DFT results

With HSE06 hybrid DFT, we obtain for MgNb2O6 [C2/m] (remark: without LO-TO splitting) a top optical phonon of 897 cm-1. Measurements on MgNb2O6 (Pbcn) find a highest zone-centre phonon of 906.8 cm⁻¹ (powder, doped, Raman).

With r2SCAN meta-GGA, we obtain for Hf<sub>6</sub>PtAl<sub>2</sub> [P-62m, #189] (remark: without LO-TO splitting) a top optical phonon of 318 cm-1.

Calculations on Ba<sub>4</sub>AuGa [P4/mmm, #123] with SG4 (remark: doubtful) yield a density of states within about 0.2 eV of the Fermi level of 1.043 states/eV per atom.

With DFT (PBEsol), we obtain for ScTi2B6 [P6/mmm] a phonon-limited resistivity at 300 K of 6.2 μΩ cm.